Computed values

C1 Mo1 Si1 W1 (#156) was studied in GGA-PBEsol, where its E_form equals -0.12 eV per atom.
Within GGA-PBEsol, Al1 N2 Sc1 (#160) is found to have a volume of 12.3 Å3/atom.
ZrTe (P-6m2) (-1.2% uniaxial strain along [0001]) was studied in r2SCAN+SOC, where its strain energy per atom equals 1.461 meV per atom and its uniaxial stress (tension positive) equals -1.629 GPa.
wurtzite CuI (P63mc) was studied in PET-OMAD-S (machine-learned potential), where its Voigt–Reuss–Hill shear modulus equals 15.49 GPa, its polycrystalline Young's modulus (Hill) equals 42.00 GPa, its elastic stiffness c11 equals 68.89 GPa, its elastic stiffness c12 equals 39.16 GPa, its elastic stiffness c13 equals 34.52 GPa and its elastic stiffness c33 equals 82.76 GPa.
Within GGA-PBEsol, rock-salt PbSe (#225) is found to have a Poisson's ratio νH in the Hill approximation of 0.263, a speed of sound (longitudinal, polycrystalline) of 3.357 km s⁻¹, a speed of sound (shear waves, polycrystal) of 1.903 km s⁻¹ and a Debye temperature (elastic) of 206.5 K. When it is measured, the Poisson's ratio is 0.27 (polycrystal, PECS sintered), the longitudinal speed of sound is 3220 m/s, or 3.22 km/s (NaCl type), the transverse speed of sound is 1750 m/s (300 K, ultrasonic pulse-echo) and the Debye temperature is 138 K (200 K, calorimetric).
Within DFT-LDA, beta-SrCN₂ (#166) (+1.6% biaxial strain in the (0001) plane) is found to have a volume of 16.6 Å3/atom. Experimentally, unstrained SrCN2 (R-3m) has a volume of 17.12 Å³/atom (293 K, diffraction).
CsCl-type ZrOs was studied in r²SCAN, where its electron-phonon mass enhancement parameter λ equals 0.112 and its electron MFP at room temperature equals 57.24 nm.
Al2 As2 La1 (#164) was studied in GGA-PBE, where its volume equals 23.2 Å3/atom.
Within GGA-PBEsol, B1 In1 P2 (#160) is found to have a DOS near EF (about ±0.2 eV) of 0.100 states/eV per atom, a Voigt–Reuss–Hill shear modulus of 42.70 GPa, a polycrystalline Young's modulus (Hill) of 110.0 GPa, an elastic stiffness c11 of 119.8 GPa, an elastic stiffness c12 of 48.21 GPa and an elastic stiffness c13 of 60.47 GPa.
LiZnN (F-43m) (+3% biaxial strain in the (111) plane) was studied in GGA-PBEsol, where its theoretical lowest direct band-gap energy E_dir equals 0.457 eV. In experiments on unstrained LiZnN (F-43m), the band gap is 1.91 eV (at an unstated temperature).
monoclinic ZrO2 (P21/c) (at 12 GPa) was studied in TASK, where its me* equals 1.55 m_e.
Within optB88-vdW, Al1 N2 Ru1 (#115) is found to have a theoretical band gap of 0.00 eV.